| Crystal | Symmetry | Case | Method | Remark | Result | experiment |
|---|---|---|---|---|---|---|
| orthorhombic ordered RhCd₀.₅Hg₁.₅ | #65 | ε_[010] = -1.5%, uniaxial | DFT (r2SCAN) | - | lowest optical phonon at the zone centre (negative if imaginary) 60.92 cm⁻¹ | - |
| CrB-type vanadium monoboride | - | +1.2% equibiaxial strain in (100) | hybrid DFT (HSE06) | without LO-TO splitting | top optical phonon 755 cm⁻¹ | - |
| Ta3Cu2Al3 | P3m1 | - | EAM (force field) | - | lowest optical phonon at the zone centre (negative if imaginary) 45.39 cm⁻¹ | - |
| tetragonal Hf₂LiIn | #123 | - | DFT (PBEsol) | - | volume 19 Å³ per atom | - |
| tetragonal SrRhGa | #129 | +1.5% equibiaxial strain in (001) | DFT (r2SCAN) | - | volume 24 Å³ per atom | - |
| monoclinic MgBeCd₄Se₂Te₄ | #5 | - | PET-OMAD-S+D3(BJ) (machine-learned potential) | - | transverse speed of sound in a polycrystal 1.638 km/s; elastic Debye temperature 179.9 K | - |
| GaVO4 | Cmcm | - | DFT (r2SCAN) | - | static permittivity 10 | - |
| trigonal LaMnNbO₆ | #149 | - | hybrid DFT (HSE06) | - | largest spin moment on one atom 2.749 μB | - |
| orthorhombic Ti₄Zr₄Bi₃Sb | #38 | - | DFT (PBEsol) | - | density of states within about 0.4 eV of the Fermi level 1.014 states/eV per atom; highest zone-centre vibration of the computed cell 251.0 cm⁻¹ | - |
| AgInSn | Ima2 | - | DFT (PBEsol) | without LO-TO splitting | top optical phonon 169 cm⁻¹ | - |
| tetragonal BaSrAg | #107 | - | DFT (PBEsol) | - | density of states within about 0.2 eV of the Fermi level 1.062 states/eV per atom; shear modulus (Hill average) 10.76 GPa; Young's modulus (Hill average) 27.17 GPa; elastic constant C11 36.81 GPa; elastic constant C12 12.72 GPa; elastic constant C13 10.75 GPa | - |
| cubic Ni₃PtN | #221 | - | OFR2 | - | density of states within about 0.2 eV of the Fermi level 1.351 states/eV per atom | - |
| orthorhombic InBiO₄ | #63 | - | hybrid DFT (HSE06) | - | density 6.973 g/cm³; mean distance to the nearest neighbour 2.002 Å; lattice constant a 5.888 Å; lattice constant b 9.255 Å; lattice constant c 6.779 Å; mean distance from the Bi site to its 4 nearest neighbours 1.990 Å | - |
| ZrNiCuAl | P-6m2 | - | optB88-vdW | - | volume 15 Å³ per atom | - |
| hexagonal nickel monogermanide | #194 | lattice fixed to that of NiSn | DFT-LDA | - | lowest optical phonon at the zone centre (negative if imaginary) 85.09 cm⁻¹ | - |
| monoclinic BaAu₂SnS₂Se₂ | #5 | - | BEEF-vdW | - | volume 30 Å³ per atom | - |
| cubic TaMoZn₄ | #216 | lattice fixed to that of ZrMoZn₄ | DFT (r2SCAN) | - | resistivity at 300 K 42 μΩ cm | - |
| rhombohedral Ba₂BiTaO₆ | #148 | +2% equibiaxial strain in (101̄0) | hybrid DFT (HSE06) | doubtful: the cells may differ in a second way, such as a distortion that only some of them made, so their differences needn't come from the stated change | calculated smallest direct gap 3.502 eV | Ba2BiTaO6 (R-3): band gap 3.2 eV (film, 40 nm, optical absorption) |
| trigonal CsYW₂O₈ | #164 | - | SG4 | - | mean electron mass 1.15 electron masses | - |
| wurtsalt ZnZrN₂ | #156 | - | PET-MAD-S 1.6 (machine-learned potential) | - | volume 12 Å³ per atom | - |
| tetragonal BaPt₂Zn₂ | #139 | sheared by +1.12% between the [100] and [001] axes | DFT (PBEsol) | - | density of states within about 0.2 eV of the Fermi level 0.379 states/eV per atom; energy relative to the unstrained cell 0.289 meV/atom; shear stress 0.400 GPa | - |
| tetragonal ordered Sc₀.₅In₀.₅N | #115 | - | SevenNet-l3i5 (machine-learned potential) | - | energy of formation -0.8 eV per atom | - |
| M'-type yttrium orthotantalate | - | -1% equibiaxial strain in (010) | EV93 | - | calculated band gap 4.3 eV | YTaO4 (P2/c): optical gap 5.1 eV (at an unstated temperature, from absorption and luminescence, on a powder) |
| CaF2 | Fm-3m | started as Immm | DFT (r2SCAN) | - | energy of formation -4.3 eV per atom | formation enthalpy -4.2425 eV/atom (298 K) |